First-principles data

GW (G0W0 from PBE) predicts that GaAl2P3 [P3m1] (-0.8% biaxial strain in the (0001) plane) has a calculated minimum direct band gap of 3.173 eV.
HSE06@PBE gives ordered Hg0.5Zn0.5S0.5Se0.5 [R3m] (ε_[0001] = +2%, uniaxial) a calculated minimum direct band gap of 1.138 eV.
When LiNbO3 (R3c) is measured, the smallest direct gap is 4.12 eV (optical absorption). HSE06@PBE gives paraelectric LiNbO3 [R-3c] a calculated minimum direct band gap of 4.616 eV.
r²SCAN gives TaSbO5 [I4mm] a calculated minimum direct band gap of 2.587 eV.
PBE0@PBE gives ordered W0.25Mo0.75Se0.5Te1.5 [P-6m2] (+2.25% [11-20]/[1-100] shear strain) a calculated minimum direct band gap of 1.767 eV.
HSE06@PBE predicts that CdMg5Te6 [C2] (-1% uniaxial strain along [010]) has a calculated minimum direct band gap of 1.787 eV.
r2SCAN+rVV10 gives LiYPCl [R3m] a calculated minimum direct band gap of 2.635 eV.
r²SCAN predicts that ordered Ba0.8Sr0.2ZrO3 [Cmmm] has a calculated minimum direct band gap of 3.900 eV.
As measured, SiC (cubic, F-43m) has a smallest direct gap of 6.0 eV (300 K). LDA gives wurtzite silicon carbide a calculated minimum direct band gap of 3.866 eV.
LDA predicts that Hf2Sn2PtS10 [P3m1] has a calculated minimum direct band gap of 1.179 eV.
GGA-PBE predicts that cubic calcium stannate has a calculated minimum direct band gap of 2.378 eV.
Experiment gives ZnS (zincblende, F-43m) a band gap of 3.8 eV (direct). HSE06@PBE predicts that ZnS (zinc sulfide) [P6_3mc] (initialized in form 1 of P63mc) has a calculated minimum direct band gap of 3.429 eV.
PW91 predicts that a sheet of Ga2SeS has a calculated minimum direct band gap of 2.097 eV.
GGA-PBEsol gives NaYC2O6 [C2] (ε_[100] = -1.6%, uniaxial) a calculated minimum direct band gap of 4.658 eV.
Experimentally, unstrained SnS1.25Se0.75 (alloy, P-3m1) has an optical gap of 1.71 eV (300 K, piezoreflectance). HSE06@PBE gives ordered SnS1.25Se0.75 [Cm] ((001)-plane biaxial strain: -0.8%) a calculated minimum direct band gap of 1.214 eV.
r2SCAN+rVV10 gives AlB2N3 [P6_3/mmc] a calculated minimum direct band gap of 2.868 eV.
GGA-PBE gives Na6STeCl2 [C2] (constrained to the Ag6STeCl2 lattice) a calculated minimum direct band gap of 2.527 eV.
r2SCAN+D3(BJ)-ATM predicts that Sc2TaNbO8 [I-4] (-3% biaxial strain in the (001) plane, other dimensions held) has a calculated minimum direct band gap of 4.381 eV.
In the lab, unstrained Cs2O (R-3m) shows a smallest direct gap of 2.2 eV (powder, 4.2 K, optical absorption). LDA predicts that anti-CdCl2-type cesium oxide ((0001) in-plane biaxial strain of +2%, no out-of-plane cell relaxation) has a calculated minimum direct band gap of 1.299 eV.
HSE06@PBE gives GeSnO2 [Pma2] a calculated minimum direct band gap of 3.079 eV.
Experiment gives SrTiO3 (cubic perovskite, Pm-3m) at ambient pressure a smallest direct gap of 3.75 eV (Γ-Γ). HSE predicts that cubic strontium titanate (P = 4.5 GPa) has a calculated minimum direct band gap of 3.753 eV.
GLLB-SC gives K2SnTe3 [Cmce] ((010)-plane biaxial strain: -2.25%) a calculated minimum direct band gap of 1.999 eV.
GGA-PBEsol gives KYNiO3 [Imm2] a calculated minimum direct band gap of 0.268 eV.
GLLB-SC gives an atomically thin sheet of Ga6Te3SeS2 a calculated minimum direct band gap of 2.521 eV.